Computed values

GGA-PBEsol predicts that HgZn<sub>5</sub>S<sub>4</sub>Te<sub>2</sub> (R3, no. 146) (+3% [11-20]/[0001] shear strain) has a lowest ω<sub>opt</sub>(Γ) (< 0 if imaginary) of 40.32 cm⁻¹.

PET-OMat-S (machine-learned potential) predicts that MgIr<sub>3</sub> (Imm2, no. 44) (biaxial ε<sub>∥</sub> = -0.75%, (001) plane) has an energy relative to the unstrained structure of 2.506 meV/atom and a mean in-plane stress σ<sub>∥</sub> (positive = tensile) of -3.658 GPa.

B3LYP gives KRbRuSe<sub>2</sub>Cl<sub>4</sub> (I-4m2, no. 119) a calculated E<sub>g</sub> (direct) of 1.380 eV.

GGA-PBEsol predicts that Ti<sub>2</sub>TaAlC<sub>2</sub> (P6<sub>3</sub>mc, no. 186) has a calculated band gap of 0.0 eV.

HSE gives Sr<sub>2</sub>In<sub>2</sub>O<sub>2</sub>Te<sub>3</sub> (C2/m, no. 12) a V/N of 26 A^3/atom.

r²SCAN gives ordered PbS<sub>0.125</sub>Se<sub>0.375</sub>Te<sub>0.5</sub> (R-3m, no. 166) a m<sub>h</sub>* (harmonic average over directions) of 0.128 mₑ.

r²SCAN+rVV10 predicts that GeBi<sub>2</sub>Te<sub>4</sub> (R-3m, no. 166) (+0.75% uniaxial deformation along [1-100]) has a lattice parameter along the a axis of 4.355 angstrom, a lattice parameter c of 41.85 angstrom, a mass per unit volume of 7.285 g cm⁻³, an average nearest-neighbor distance of 3.028 angstrom, a minimum distance from Te to its nearest neighbors of 2.999 angstrom and a longest Te–neighbour distance in the first coordination sphere of 3.263 angstrom. In experiments on unstrained GeBi2Te4 (hexagonal, R-3m), a = 4.324, c = 41.38 Å and the density is 7.54 g/cm³.

HSE gives VAu<sub>7</sub> (Fm-3m, no. 225) (using the VRh<sub>7</sub> cell parameters) a calculated band gap of 0.0 eV.

GGA-PBEsol predicts that YCu2Sn (I4/mmm) (on the lattice of YRh2Sn) has a ρλ figure of merit for basal-plane transport of 12.45 10⁻¹⁶ Ω m² and a c-axis resistivity scaling figure of merit (ρ<sub>0λ</sub>) of 12.92 10⁻¹⁶ Ω m².

HSE gives CdSb<sub>2</sub> (I4<sub>1</sub>22, no. 98) (biaxial ε<sub>∥</sub> = +0.75%, (110) plane) a calculated E<sub>g</sub> (direct) of 0.695 eV.

LMBJ predicts that TiAuGa (F-43m) (remark: doubtful) has a m<sub>h</sub>* (harmonic average over directions) of 0.974 mₑ.

HSE gives In<sub>4</sub>NSb<sub>3</sub> (R3m, no. 160) a calculated band gap of 0.0 eV.

DSH gives Sr<sub>2</sub>TlInBrCl<sub>5</sub> (P1, no. 1) a calculated band gap of 5.8 eV.

PET-OMAD-S (machine-learned potential) gives scheelite-type BaMoO<sub>4</sub> a bulk modulus K of 60 GPa. Experiment gives it a bulk modulus of 56 GPa (scheelite, high-pressure synchrotron powder X-ray diffraction).

r²SCAN+SOC gives VIr (Cmcm, no. 63) a near-Fermi-level density of states (DOS, window half-width ≈ 0.2 eV) of 0.558 states/eV per atom.

r²SCAN gives InAl<sub>3</sub>Ga<sub>2</sub>N<sub>6</sub> (Cm, no. 8) a minimum distance from In to its nearest neighbors of 2.138 angstrom and a longest In–neighbour distance in the first coordination sphere of 2.178 angstrom.

r²SCAN gives VW<sub>3</sub>CN<sub>3</sub> (P3m1, no. 156) a calculated band gap of 0.0 eV.

r²SCAN gives AgAlSiS<sub>4</sub> (I-4, no. 82) a mass per unit volume of 3.134 g cm⁻³, an average nearest-neighbor distance of 2.210 angstrom, a lattice parameter along the a axis of 5.720 angstrom, a lattice parameter c of 9.431 angstrom and a mean S-site bond distance (CN = 2) of 2.198 angstrom.

r²SCAN+D4 predicts that NaNCO (Cmcm) has an enthalpy of formation of -0.3 eV/atom.

r²SCAN predicts that ordered BeCd<sub>0.5</sub>Hg<sub>0.5</sub>Se<sub>2</sub> (I-4, no. 82) has a V/N of 22 A^3/atom.

GGA-PBEsol gives ordered In<sub>0.4</sub>Ga<sub>0.6</sub>N (Imm2, no. 44) a bulk modulus K of 162 GPa.

r²SCAN predicts that ZrCuPdAl (F-43m) has an enthalpy of formation of -0.6 eV/atom.

SevenNet-0+D3(BJ) (machine-learned potential) gives ordered Hf<sub>0.75</sub>Zr<sub>0.25</sub>S<sub>2</sub> (P2/m, no. 10) an enthalpy of formation of -1.6 eV/atom.

GGA-PBEsol predicts that ordered Mg<sub>0.5</sub>Hg<sub>0.25</sub>Zn<sub>0.25</sub>Se (R3m, no. 160) has a Debye temperature Θ<sub>D</sub> from the average sound velocity of 202.6 K.

r²SCAN predicts that ordered K<sub>1.5</sub>Na<sub>0.5</sub>N<sub>2</sub>Br (Cm, no. 8) (using the K<sub>3</sub>NaN<sub>4</sub>Cl<sub>2</sub> cell parameters) has a near-Fermi-level density of states (DOS, window half-width ≈ 0.2 eV) of 0.490 states/eV per atom.

AM05 predicts that Sc3S2 (R-3m) (+4.5% shear strain between [11-20] and [0001]) has a calculated band gap of 0.0 eV.

PET-OMat-S (machine-learned potential) gives LaMg6In2 (P4/mmm) (on the lattice of SrMg6In2) (remark: without LO-TO splitting) a highest phonon wavenumber at q = 0 (without LO–TO splitting) of 227 cm⁻¹.

HSE predicts that beta-Lu<sub>2</sub>Si<sub>2</sub>O<sub>7</sub> has a calculated band gap of 6.6 eV. Experimentally, it has an optical gap of 7.15 eV (10 K, exciton peak in synchrotron VUV luminescence excitation).

r²SCAN predicts that Si<sub>4</sub>C<sub>3</sub>Ge (P-43m, no. 215) (biaxial ε<sub>∥</sub> = -3%, (001) plane) has an energy relative to the unstrained structure of 24.43 meV/atom and a mean in-plane stress σ<sub>∥</sub> (positive = tensile) of -10.64 GPa.

PET-OMAD-S+D3(BJ) (machine-learned potential) gives C40 CrSi<sub>2</sub> (P6<sub>2</sub>22, no. 180) (-2.4% uniaxial deformation along [0001]) an energy relative to the unstrained structure of 7.711 meV/atom and a uniaxial stress (tension positive) of -9.249 GPa.

GGA-PBEsol gives Hf2Si2TeSe (P4mm) a lowest ω<sub>opt</sub>(Γ) (< 0 if imaginary) of 79.58 cm⁻¹.

r²SCAN predicts that LiCuSe (F-43m, no. 216) has an effective mass of electrons of 0.15 mₑ.